DFT results

Task: estimate the r²SCAN result for Sr2HfMoO6 (Fm-3m).
Answer: volume 13.2 Å3/atom

Q: What does PET-OMat-S (machine-learned potential) give for ZrRuMnAl (F-43m) (-1.6% strain applied along the [001] axis)?
A: The volume is 15.1 Å3/atom.

Task: estimate the PET-MAD-S 1.6 (machine-learned potential) result for Mg2CdZnS4 (Cm).
Answer: volume 22.5 Å3/atom

Q: What does TPSS give for titanium monophosphide (TiP) (Fm-3m)?
A: The volume is 15.4 Å3/atom.

Q: What does r²SCAN give for Ta2Mn4FeIr (Pm) (remark: not the ground state; doubtful)?
A: The volume is 14.6 Å3/atom.

Q: What does GGA-PBEsol give for Au12Zn3Cu (Im-3m) (biaxially strained by +2.4% in the (001) plane)?
A: The volume is 16.4 Å3/atom.

Task: estimate the PET-OMat-S (machine-learned potential) result for FePd2Ni5 (I4/mmm).
Answer: volume 12.1 Å3/atom

Q: What does r²SCAN give for LiCoN (Pmn2_1)?
A: The volume is 9.3 Å3/atom.

Q: What does r2SCAN+D3(BJ) give for VZrS2Se2 (C2/m)?
A: The volume is 21.9 Å3/atom.

Q: What does TM give for L12 PtNi3 (biaxially strained by +1% in the (111) plane)?
A: The volume is 11.9 Å3/atom.

Q: What does GGA-PBEsol give for CaPt2Au4 (I4/mmm) (+1.2% strain applied along the [110] axis)?
A: The volume is 18.2 Å3/atom.

Q: What does GGA-PBEsol give for ZrTaCoNi3 (Cm) (Cm ordered phase, 42% dissimilar pairs)?
A: The volume is 12.9 Å3/atom.

Q: What does PET-OMat-S (machine-learned potential) give for La5Cd2Sn (I4/mcm) (biaxially strained by -2.4% in the (001) plane)?
A: The volume is 32.0 Å3/atom.

Task: estimate the MACE-MPA-0 (machine-learned potential) result for CdMnS2 (Cm) (biaxially strained by +0.5% in the (100) plane).
Answer: volume 24.4 Å3/atom

Q: What does vdW-DF-C09 give for CrFCl2 (Immm) (+2% biaxial strain in the (001) plane)?
A: The volume is 17.8 Å3/atom.

Task: estimate the r²SCAN result for KBaMo6Te6 (P-6).
Answer: volume 26.8 Å3/atom

Q: What does MS0 give for CaPd5AlGa (I4mm)?
A: The volume is 15.6 Å3/atom.

Q: What does GGA-PBEsol give for MgPbP2 (I-42d) (+2.4% strain applied along the [001] axis)?
A: The volume is 26.4 Å3/atom.

Q: What does AM05 give for HgTi2C (R-3m)?
A: The volume is 14.2 Å3/atom.

Task: estimate the HSE06 result for TiNi5Cu2 (I4/mmm) (biaxially strained by +1.6% in the (001) plane).
Answer: volume 11.4 Å3/atom

Task: estimate the r²SCAN result for Cr3CP (Cmcm) (FM spin arrangement) (remark: doubtful: it relaxed to a cell whose proportions differ from the given one's by over 8%).
Answer: volume 11.0 Å3/atom

Q: What does r²SCAN give for Cd4Hg3S6Se (R3m)?
A: The volume is 26.2 Å3/atom.

Q: What does GGA-PBEsol give for SrTeO3 (P21/c)?
A: The volume is 16.8 Å3/atom.
As measured, SrTeO3 (C2) has a volume of 17.89 Å³/atom (295 K, diffraction).

Q: What does GGA-PBEsol give for cobalt monoboride (CoB) (I4_1/amd) (biaxially strained by -0.5% in the (001) plane)?
A: The volume is 7.6 Å3/atom.
When unstrained CoB (Pnma) is measured, the volume is 7.86 Å³/atom (diffraction).

Q: What does AM05 give for La2SiO2 (I4/mmm)?
A: The volume is 21.4 Å3/atom.

Task: estimate the vdW-DF3-opt2 result for VNb3C2N2 (P3m1).
Answer: volume 10.6 Å3/atom

Q: What does rVV10 give for V2Cr2Al5 (Immm) (biaxially strained by +1% in the (001) plane)?
A: The volume is 14.3 Å3/atom.

Q: What does PET-OMAD-S (machine-learned potential) give for Nb3Ir (Pm-3n) (-1% strain applied along the [111] axis)?
A: The volume is 16.7 Å3/atom.
When unstrained Nb3Ir (Pm-3n) is measured, the volume is 16.92 Å³/atom (diffraction).

Task: estimate the r²SCAN result for TaTiNb5Pd (Immm) (+1.2% uniaxial strain along [100]).
Answer: volume 17.4 Å3/atom

Task: estimate the r2SCAN+rVV10 result for CBrN (R3m).
Answer: volume 21.0 Å3/atom

Q: What does r²SCAN give for Sr3NiN2O (P4/mmm) (biaxially strained by +0.75% in the (001) plane)?
A: The volume is 18.2 Å3/atom.

Task: estimate the AM05 result for RhGe (F-43m).
Answer: volume 20.1 Å3/atom
Experiment gives RhGe (Pnma) a volume of 15.01 Å³/atom (diffraction).